Computed values

compound  space group  method  result  expt.
Er7 P2 Se6  #225  r2SCAN  E$_f$ -2.08 eV atom⁻¹  -
actinium cobalt manganese oxide (Ac$_2$CoMnO$_6$)  #225  r2SCAN+U  calculated bandgap energy 1.23 eV  -
cesium actinium fluoride (CsAcF$_4$)  #166  vdW-DF3-opt2  magnetization M 0.00 μB per atom  -
CsMn2F6  P41212  r2SCAN+rVV10  degree of spin polarisation of a current flowing in the best direction 0.0 %; largest altermagnetic splitting between spin-up and spin-down bands 0.00 eV; average altermagnetic (AM) splitting of opposite-spin bands 0.000 eV; E(lowest non-altermagnetic order) − E(lowest altermagnetic order) -28.1 meV per magnetic atom  -
intermetallic LiAg  #187  r2SCAN  theoretical density 5.86 g/cm3; cohesive energy 2.34 eV atom⁻¹; density of states at the Fermi level 0.306 per eV per atom  LiAg (CsCl type, Pm-3m): density 5.99 g/cm³
intermetallic Pd$_2$InGa  #14  r2SCAN  theoretical density 9.59 g/cm3; E$_{compound}$ − E$_{competing}$ phases 63 meV/atom; cohesive energy 3.91 eV atom⁻¹; density of states at the Fermi level 0.34 per eV per atom  -
vanadium cobalt phosphide (VCoP)  #62  PBE  magnetization M 0.00 μB per atom  -
samarium chromium oxide (SmCrO$_3$)  #62  PBE  theoretical density 7.24 g/cm3; E$_{compound}$ − E$_{competing}$ phases -55 meV/atom  density 7.352 g/cm³ (perovskite, from unit-cell volume)
barium palladium oxide (Ba$_3$Pd$_2$O$_5$)  #71  r2SCAN  average volume per atom 16.9 Å³/atom  -
PbB2O3F2  P31m  r2SCAN+rVV10  average volume per atom 10.2 Å³/atom  -
Al2Se3  Cc  r2SCAN  average volume per atom 25.4 Å³/atom  volume 24.63 Å³/atom (diffraction)
O3-NaCrO2  R-3m  spin-polarised G0W0@HSE06  HSE06+G0W0 offset of the lowest empty d level above the conduction band minimum 0.00 eV  -
vanadium antimonide (VSb)  #62  PBEsol  theoretical density 7.88 g/cm3; density of states at the Fermi level 0.67 per eV per atom  -
potassium oxide (K$_2$O$_2$)  #64  PBEsol, at 300 K with vibrations  atomic volume at 300 K with phonon contributions (PBEsol) 19.08 Å³/atom  volume 19.10 Å³/atom (diffraction)
thallium iron chloride (TlFeCl$_3$)  #15  r2SCAN+U+rVV10  average volume per atom 24.5 Å³/atom  -
yttrium niobium beryllium sulfide (Y$_2$NbBe$_4$S)  #160  r2SCAN  average volume per atom 16.0 Å³/atom  -